| Compound | Symmetry | System | measured | Theory | Remark | Result |
|---|---|---|---|---|---|---|
| cubic yttrium antimonide (YSb) | Fm3̄m, #225 | in the YAs lattice | - | PW91 | - | density of states within about 0.2 eV of the Fermi level 0.149 states/eV per atom |
| trigonal zinc phosphide (Zn₃P₂) | P3̄m1, #164 | - | - | DFT (r2SCAN) | - | density of states within about 0.2 eV of the Fermi level 0.147 states/eV per atom |
| monoclinic PtCuAl₂ | P2/m, #10 | +3% biaxial strain parallel to (001) | - | DFT (LDA) | - | density of states within about 0.2 eV of the Fermi level 0.350 states/eV per atom; mean Fermi velocity 7.073 10⁵ m/s; energy relative to the unstrained cell 21.42 meV/atom; mean in-plane stress, positive in tension 7.932 GPa |
| rhombohedral Au₅Sb | R32, #155 | +1.6% (0001) biaxial strain, out-of-plane dimension fixed | - | LAK | - | density of states within about 0.2 eV of the Fermi level 0.248 states/eV per atom |
| cubic LiRuCd₂ | Fm3̄m, #225 | - | - | DFT (LDA) | doubtful | density of states within about 0.2 eV of the Fermi level 0.506 states/eV per atom |
| trigonal PbReS₂Se₂ | P3m1, #156 | - | - | DFT (LDA) | - | density of states within about 0.2 eV of the Fermi level 0.797 states/eV per atom |
| Pt2AgZn | P4/mmm | - | - | DFT-PBEsol | - | density of states within about 0.2 eV of the Fermi level 0.346 states/eV per atom; mean Fermi velocity 9.004 10⁵ m/s |
| tetragonal Sn₂BiTaO₆ | P4/mmm, #123 | in the Pb₂BiTaO₆ lattice | - | DFT-PBEsol | - | density of states within about 0.2 eV of the Fermi level 0.236 states/eV per atom |
| ZrWSi4 | F222 | on the lattice of TiWSi4 | - | MS2 | - | density of states within about 0.2 eV of the Fermi level 0.255 states/eV per atom |
| tetragonal dicobalt boride (Co₂B) | I4/mcm, #140 | - | ordered moment 0.81 μB (single crystal, for Co, magnetometry) | DFT-PBE | - | density of states within about 0.2 eV of the Fermi level 1.037 states/eV per atom; spin polarisation near the Fermi level -48.50 %; largest spin moment on one atom 0.881 μB |
| tetragonal La₂MnAlSe₆ | P4/mmm, #123 | - | - | DFT (r2SCAN) | doubtful | density of states within about 0.2 eV of the Fermi level 0.096 states/eV per atom; spin polarisation near the Fermi level 81.04 %; largest spin moment on one atom 3.713 μB |
| trigonal GeSi₃C₃Sn | P3m1, #156 | - | - | rVV10 | - | density of states within about 0.2 eV of the Fermi level 0.214 states/eV per atom |
| TiVPbS₆ | - | nanosheet, in the TiVSnS₆ lattice | - | DFT-PBE | - | density of states within about 0.2 eV of the Fermi level 0.354 states/eV per atom |
| trigonal MoZr₂N₃ | P3̄m1, #164 | - | - | DFT-PBEsol | - | density of states within about 0.2 eV of the Fermi level 0.503 states/eV per atom |
| cubic IrAl | Pm3̄m, #221 | in the CoAl lattice | - | WC | - | density of states within about 0.2 eV of the Fermi level 0.169 states/eV per atom; mean Fermi velocity 6.049 10⁵ m/s |
| orthorhombic Zr₂Ti₂NbN₅ | Immm, #71 | -1.5% biaxial strain parallel to (100) | - | DFT (r2SCAN) | - | density of states within about 0.2 eV of the Fermi level 0.406 states/eV per atom; energy relative to the unstrained cell 8.601 meV/atom; mean in-plane stress, positive in tension -8.312 GPa |
| monoclinic MnFe₃ | P2/m, #10 | +2.25% [001]/[010] shear strain | - | DFT-PBEsol | - | density of states within about 0.2 eV of the Fermi level 1.086 states/eV per atom; mean Fermi velocity 2.646 10⁵ m/s; spin polarisation near the Fermi level 41.94 %; largest spin moment on one atom 2.088 μB; energy relative to the unstrained cell 2.475 meV/atom; shear stress 3.220 GPa |
| tetragonal Ta₄WC₅ | I4/m, #87 | +1.5% axial strain in the [001] direction | - | DFT-PBE | - | density of states within about 0.2 eV of the Fermi level 0.356 states/eV per atom; uniaxial stress, positive in tension 7.964 GPa |
| AgCuIn | P3m1 | - | - | DFT (LDA) | - | density of states within about 0.2 eV of the Fermi level 0.278 states/eV per atom |
| rutile niobium dioxide | - | - | - | SCAN | - | density of states within about 0.2 eV of the Fermi level 0.472 states/eV per atom |
| CrFePtNi | P4mm | - | - | LAK | - | density of states within about 0.2 eV of the Fermi level 0.707 states/eV per atom; mean Fermi velocity 3.466 10⁵ m/s; spin polarisation near the Fermi level 2.37 %; largest spin moment on one atom 3.201 μB |
| CoPd | P4/mmm | - | CoPd (alloy, Fm-3m): ordered moment 2 μB (for Co, neutron diffuse scattering) | SCAN | - | density of states within about 0.2 eV of the Fermi level 0.774 states/eV per atom; spin polarisation near the Fermi level -64.91 %; largest spin moment on one atom 2.106 μB |
| Fe2GaAs | P21 | +1% biaxial strain in the (001) plane | - | DFT (LDA) | - | density of states within about 0.2 eV of the Fermi level 1.141 states/eV per atom; energy relative to the unstrained cell 2.189 meV/atom; mean in-plane stress, positive in tension 2.920 GPa |
| LaAgO3 | R-3c | started as R3c | - | LAK | doubtful | density of states within about 0.2 eV of the Fermi level 0.173 states/eV per atom |